DFT results

| formula | space group | case | method | result | experimental value |
|---|---|---|---|---|---|
| quartz-type boron arsenate | - | - | HSE06 | computed band gap 6.57 eV | - |
| SiC | Pnnm | - | GW (G0W0 from r2SCAN) | computed band gap 3.61 eV | SiC (α, P63mc): band gap 2.99 eV (300 K) |
| LiMg₅Nb₅O₁₇(SO₄) | P1 | - | r2SCANh | computed band gap 5.01 eV | - |
| Y₂Mg₃ONSe₃Br | P2₁/m | - | r2SCAN+rVV10 | density 4.62 g/cm³; energy above competing phases 53 meV/atom; cohesive energy 4.86 eV/atom | - |
| AlSeF7 | P-1 | start: HSE06 | GW (G0W0 from HSE06) | computed band gap 10.23 eV | - |
| SrHf₇O₁₅ | P1̄ | - | an estimate of Ce³⁺'s light (PBEsol ΔSCF and a learned potential's force constants, scaled to measurement) | estimated energy of Ce³⁺'s 5d-4f emission 2.92 eV | - |
| ordered Ge₀.₁₂₅Si₀.₈₇₅ | P4̄3m | - | r²SCAN | volume 20.4 Å³ per atom | - |
| Rh₆Pd₂Zn₆Te | P4̄m2 | - | HSE06 | computed band gap 0.00 eV | - |
| Mg₄₇Zn₆RuN₃₆ | P6̄ | - | HSE06 | computed band gap 1.49 eV | - |
| gallium oxide (Ga₂O₃) | P3̄m1 | - | r²SCAN | electronic permittivity by r2SCAN 3.81 | Ga2O3 (C2/m): electronic permittivity 3.7 (square of refractive index) |
| BaCu₂Al | R3̄m | - | r²SCAN | formation energy -0.22 eV per atom | - |
| Pt₂Si₃ | R3̄m | - | r²SCAN | density 9.63 g/cm³; cohesive energy 5.42 eV/atom; states at Fermi level 0.364 per eV per atom | - |
| Hf4ZnN2 | Cmcm | - | r²SCAN | density 12.88 g/cm³; energy above competing phases 10 meV/atom; cohesive energy 6.45 eV/atom; states at Fermi level 0.26 per eV per atom | - |
| cubic pyrochlore terbium pyrogermanate | - | - | r²SCAN | bulk modulus 218 GPa | - |
| cubic yttrium oxide | - | - | r²SCAN | net magnetic moment 0.00 μB per atom | - |
| In2SnO5 | Cmcm | (110) surface | r²SCAN | surface energy 0.85 J/m² | - |
| SrMn₃(P₂O₇)₂ | P2₁/c | - | r2SCAN+U | volume 12.3 Å³ per atom | volume 12.17 Å³/atom (293 K, diffraction) |
| HfV₁₅O₄₀ | I4 | - | r2SCAN+U | formation energy -2.33 eV per atom | - |
| TiPd4Zn3 | P21 | (001) surface | r²SCAN | work function 4.61 eV | - |
| Zn₃BeTe₄ | P6₃mc | - | DD-r2SCANH with spin-orbit coupling | excess of the least direct gap over the band gap by DD-r2SCANH 0.02 eV | - |
| GaRhTeO₆ | P4₂nm | - | r²SCAN | volume 10.6 Å³ per atom | - |
| Ca2Bi3SbO12 | P312 | - | HSEsol | formation energy -1.52 eV per atom | - |
| Ti₇MoN₈ | P4/mmm | - | r²SCAN | largest atomic moment 0.39 μB; magnetisation 0.00 T; size of the spin polarisation at Fermi level 0.00 %; lead of parallel spins over the best other order -7 meV per magnetic atom | - |
| TaNiGe | Pnma | - | OFR2 | net magnetic moment 0.00 μB per atom | - |
| ScAg₃Hg₂(001) | C2/m | - | r²SCAN | surface energy 0.73 J/m² | - |
| Ca₆SnO₈(100) | Fm3̄m | - | r²SCAN | surface energy 0.80 J/m² | - |
| SrCaNi2B2N2 | P21/m | - | r2SCAN+rVV10 | surface energy of the lowest termination of the easiest face 0.79 J/m²; work function of the lowest termination of the easiest face 1.72 eV | - |
| Co₂₁PdAl₁₇Te₂ | P3m1 | - | r²SCAN | volume 12.6 Å³ per atom | - |
| Sc₁₀C₅Sb₄HF | P3̄m1 | - | r²SCAN | bulk modulus 107 GPa | - |
| yttrium monosilicide (YSi) | Cmcm | - | r²SCAN | mean energy of a set of vacancies 1.92 eV | - |
| CaGaSnN₃ | Cc | - | HSE06 | formation energy -0.45 eV per atom | - |
| Ti₂SnN(101̄2) | P6₃/mmc | - | r²SCAN | surface energy 1.42 J/m² | - |